{"compound": "Ga2AsBi", "space_group": "P-4m2", "system": "at 1 GPa", "method": "SCAN", "remark": "doubtful: the cells may differ in a second way, such as a distortion that only some of them made, so their differences needn't come from the stated change", "volume [Å³ per atom]": 22.0}
{"compound": "fluorite-type SnO2", "experiment": "SnO2 (P42/mnm): volume = 11.91 Å³/atom (diffraction)", "method": "r2SCAN", "volume [Å³ per atom]": 10.9}
{"compound": "GaInCu2Se4", "space_group": "I-4, No. 82", "method": "PET-OMat-S (machine-learned potential)", "volume [Å³ per atom]": 24.0}
{"compound": "NbTaP2", "space_group": "C2, No. 5", "system": "ordered variant in C2", "method": "PET-OMat-S (machine-learned potential)", "volume [Å³ per atom]": 16.0}
{"compound": "Ge2Sb2SeTe4", "space_group": "Cm, No. 8", "system": "-1.6% equibiaxial strain in (001)", "method": "MACE-MPA-0 (machine-learned potential)", "volume [Å³ per atom]": 30.8}
{"compound": "Ba2MgTeO6", "space_group": "Fm-3m, No. 225", "method": "CHGNet 0.3.0 (machine-learned potential)", "volume [Å³ per atom]": 14.0}
{"compound": "ZrMoC2", "space_group": "R-3m", "method": "PET-OMat-S (machine-learned potential)", "volume [Å³ per atom]": 11.5}
{"compound": "layered perovskite TiLaKO4", "experiment": "volume = 14.20 Å³/atom (298 K, diffraction)", "method": "PBEsol", "volume [Å³ per atom]": 14.0}
{"compound": "SiP2O7", "space_group": "P6_3/m, No. 176", "experiment": "SiP2O7 (P21/c): volume = 10.88 Å³/atom (diffraction)", "method": "PBE+D3", "volume [Å³ per atom]": 11.9}
{"compound": "In2S2Te", "space_group": "I4/mmm, No. 139", "method": "PET-MAD-S 1.6 (machine-learned potential)", "volume [Å³ per atom]": 24.2}
{"compound": "Hf2CaO5", "space_group": "Cmcm, No. 63", "system": "+1.5% equibiaxial strain in (001)", "method": "LDA", "volume [Å³ per atom]": 14.2}
{"compound": "MnBi2SnO6", "space_group": "Cm", "method": "PBE", "volume [Å³ per atom]": 15.4}
{"compound": "NaBrF2", "space_group": "R-3m, No. 166", "method": "PBEsol+D3(BJ)", "volume [Å³ per atom]": 17.0}
{"compound": "AlLiCs2I6", "space_group": "P4/mmm, No. 123", "method": "PET-OMAD-S (machine-learned potential)", "volume [Å³ per atom]": 38.3}
{"compound": "antiperovskite SnCa3O", "space_group": "Pm-3m, No. 221", "system": "under uniaxial strain of +1.5% in the [001] direction", "experiment": "unstrained SnCa3O (Pm-3m): volume = 22.59 Å³/atom (diffraction)", "method": "LDA", "volume [Å³ per atom]": 21.4}
{"compound": "Zr3HfO8", "space_group": "Immm, No. 71", "method": "PBE", "volume [Å³ per atom]": 13.0}
{"compound": "Sn6Ni4Er", "space_group": "I-42m, No. 121", "method": "PBE", "volume [Å³ per atom]": 19.8}
{"compound": "CuHfTiBi3", "space_group": "Pmm2", "method": "PBEsol", "volume [Å³ per atom]": 21.9}
{"compound": "TaF5", "space_group": "I4/m, No. 87", "experiment": "TaF5 (C2/m): volume = 14.23 Å³/atom (diffraction)", "method": "PBE+D3(BJ)", "remark": "doubtful", "volume [Å³ per atom]": 15.2}
{"compound": "NiCo3Si8", "space_group": "I4/mmm, No. 139", "method": "PBEsol", "volume [Å³ per atom]": 12.7}
{"compound": "MnIr", "space_group": "P4/mmm, No. 123", "experiment": "volume = 13.53 Å³/atom (diffraction)", "method": "PBEsol", "remark": "doubtful: the run may have ended in a false, metastable or unconverged electronic or spin state", "volume [Å³ per atom]": 12.7}
{"compound": "BaCaTi2O6", "space_group": "P4/mmm", "system": "+1% uniaxial strain along [110]", "method": "PBEsol", "volume [Å³ per atom]": 12.0}
{"compound": "MoGeSi", "space_group": "P2_1/m, No. 11", "method": "PET-OMat-S (machine-learned potential)", "volume [Å³ per atom]": 15.2}
{"compound": "YKS2", "space_group": "R-3m, No. 166", "experiment": "volume = 25.54 Å³/atom (293 K, diffraction)", "method": "MACE-MPA-0 (machine-learned potential)", "volume [Å³ per atom]": 26.3}
{"compound": "Co2Ru3Si10", "space_group": "I4/mmm", "method": "PBEsol", "volume [Å³ per atom]": 13.8}
{"compound": "Zr2Y2O7", "space_group": "Fd-3m, No. 227", "system": "-0.8% equibiaxial strain in (001)", "method": "r2SCAN", "volume [Å³ per atom]": 13.0}
{"compound": "BaCuF4", "space_group": "Cmc21", "experiment": "volume = 14.46 Å³/atom (diffraction)", "method": "PBE", "volume [Å³ per atom]": 15.2}
{"compound": "rutile TiO2", "system": "+1.2% equibiaxial strain in (110)", "experiment": "unstrained TiO2 (P42/mnm): volume = 10.41 Å³/atom (diffraction)", "method": "rigid-ion Morse (force field)", "volume [Å³ per atom]": 10.7}
{"compound": "In2PAs", "space_group": "R3m", "method": "PBEsol", "volume [Å³ per atom]": 27.2}
{"compound": "delafossite PdCoO2", "space_group": "R-3m", "system": "-1.5% uniaxial strain along [1-100]", "method": "PBE", "volume [Å³ per atom]": 10.6}
{"compound": "Ga2SeS", "space_group": "P-6m2", "system": "-1.5% biaxial strain in the (0001) plane", "method": "PET-OMat-S+D3(BJ) (machine-learned potential)", "volume [Å³ per atom]": 22.4}
{"compound": "GaSc3N4", "space_group": "P4/mmm, No. 123", "method": "PBEsol", "volume [Å³ per atom]": 10.8}